Calculated properties

1. orthorhombic Al₄BSb₅ (No. 44): DFT (PBEsol) (remark: without LO-TO splitting) highest-frequency Γ mode without LO–TO splitting 532 cm-1
2. orthorhombic HfZrC (No. 31): PET-OMat-S (machine-learned potential) (remark: without LO-TO splitting) highest-frequency Γ mode without LO–TO splitting 591 cm-1
3. Hf2NbTi2C5 (Imm2): MACE-MPA-0 (machine-learned potential) (remark: without LO-TO splitting) highest-frequency Γ mode without LO–TO splitting 640 cm-1
4. monoclinic Pt₅PdSi₃ (No. 5): DFT (PBE) (remark: without LO-TO splitting) highest-frequency Γ mode without LO–TO splitting 340 cm-1
5. orthorhombic HfPtSi₂ (No. 26): PET-MAD-S 1.6 (machine-learned potential) (remark: without LO-TO splitting) highest-frequency Γ mode without LO–TO splitting 368 cm-1
6. rhombohedral ordered InP₀.₆As₀.₂Sb₀.₂ (No. 160): PET-MAD-S 1.6 (machine-learned potential) (remark: without LO-TO splitting) highest-frequency Γ mode without LO–TO splitting 326 cm-1
7. monoclinic Ti₂BC (No. 11): PET-OMat-S (machine-learned potential) (remark: without LO-TO splitting) highest-frequency Γ mode without LO–TO splitting 745 cm-1
8. monoclinic NbSnS₄ (No. 10): PBE+D3(BJ) (remark: without LO-TO splitting) highest-frequency Γ mode without LO–TO splitting 331 cm-1
9. NiCuSi (F-43m): DFT (PBEsol) (remark: without LO-TO splitting) highest-frequency Γ mode without LO–TO splitting 322 cm-1
10. AuCuAl4 (I422): PET-OMat-S (machine-learned potential) (remark: without LO-TO splitting) highest-frequency Γ mode without LO–TO splitting 277 cm-1
11. TaW2Ge2Si4 (Cm): MACE-MPA-0 (machine-learned potential) (remark: without LO-TO splitting) highest-frequency Γ mode without LO–TO splitting 364 cm-1
12. trigonal ordered HgS₀.₅Se₀.₅ (No. 156): PET-OMAD-S (machine-learned potential) (remark: without LO-TO splitting) highest-frequency Γ mode without LO–TO splitting 242 cm-1
13. trigonal SrCd₂PSb (No. 156): MACE-MPA-0 (machine-learned potential) (remark: without LO-TO splitting) highest-frequency Γ mode without LO–TO splitting 193 cm-1
14. orthorhombic PdNiSi₂ (No. 31): SevenNet-0 (machine-learned potential) (remark: doubtful: it relaxed to a cell whose proportions differ from the given one's by over 8%; without LO-TO splitting) highest-frequency Γ mode without LO–TO splitting 372 cm-1
15. orthorhombic YVSi₂ (No. 26): SevenNet-l3i5 (machine-learned potential) (remark: without LO-TO splitting) highest-frequency Γ mode without LO–TO splitting 423 cm-1
16. rhombohedral Lu₂PBi (No. 166): MACE-MPA-0 (machine-learned potential) (remark: without LO-TO splitting) highest-frequency Γ mode without LO–TO splitting 260 cm-1
17. cubic CoCu₃ (No. 221): DFT (PBEsol) (remark: without LO-TO splitting) highest-frequency Γ mode without LO–TO splitting 265 cm-1
18. monoclinic BiSbSe₂Te (No. 10): PET-OMat-S+D3(BJ) (machine-learned potential) (remark: without LO-TO splitting) highest-frequency Γ mode without LO–TO splitting 175 cm-1 [observed: BiSbSe2Te (alloy, R-3m): highest zone-centre phonon 186.6 cm⁻¹ (5 K, Raman)]
19. trigonal ordered Cd₀.₅Hg₀.₅Se₀.₂₅Te₀.₇₅ (No. 156): PET-OMat-S (machine-learned potential) (remark: without LO-TO splitting) highest-frequency Γ mode without LO–TO splitting 155 cm-1
20. monoclinic Bi₃SbSe₂Te₄ (No. 8): SevenNet-0+D3(BJ) (machine-learned potential) (remark: without LO-TO splitting) highest-frequency Γ mode without LO–TO splitting 162 cm-1
21. monoclinic ZrSeS₂ (No. 6): PET-OMAD-S+D3(BJ) (machine-learned potential) (remark: without LO-TO splitting) highest-frequency Γ mode without LO–TO splitting 506 cm-1
22. monoclinic WMo₂S₂Se₄ (No. 8): PET-OMAD-S+D3(BJ) (machine-learned potential) (remark: without LO-TO splitting) highest-frequency Γ mode without LO–TO splitting 415 cm-1
23. trigonal ordered Cd₀.₅Zn₀.₅S₀.₇₅Te₀.₂₅ (No. 156): Stillinger-Weber (force field) (remark: without LO-TO splitting) highest-frequency Γ mode without LO–TO splitting 441 cm-1
24. CoNiGeSi (P21/m): PET-OMat-S (machine-learned potential) (remark: without LO-TO splitting) highest-frequency Γ mode without LO–TO splitting 385 cm-1
25. monoclinic Fe₄Ni₃ (No. 12): MACE-MPA-0 (machine-learned potential) (remark: without LO-TO splitting) highest-frequency Γ mode without LO–TO splitting 273 cm-1
26. orthorhombic TiVSi₂ (No. 65): DFT (PBEsol) (remark: without LO-TO splitting) highest-frequency Γ mode without LO–TO splitting 396 cm-1
27. Mg4ZnO5 (C2/m): DFT (PBEsol) (remark: without LO-TO splitting) highest-frequency Γ mode without LO–TO splitting 574 cm-1
28. trigonal TiNbC (No. 156): DFT (PBEsol) (remark: without LO-TO splitting) highest-frequency Γ mode without LO–TO splitting 633 cm-1
29. Sc2TaNbN4 (P-6m2): PET-MAD-S 1.6 (machine-learned potential) (remark: without LO-TO splitting) highest-frequency Γ mode without LO–TO splitting 682 cm-1
30. orthorhombic Mn₂AuAl (No. 47): PET-OMat-S (machine-learned potential) (remark: without LO-TO splitting) highest-frequency Γ mode without LO–TO splitting 285 cm-1
31. rhombohedral ScAlO₃ (No. 161): DFT (PBE) (remark: without LO-TO splitting) highest-frequency Γ mode without LO–TO splitting 678 cm-1
32. orthorhombic PtNiGeSi (No. 31): MACE-MPA-0 (machine-learned potential) (remark: without LO-TO splitting) highest-frequency Γ mode without LO–TO splitting 329 cm-1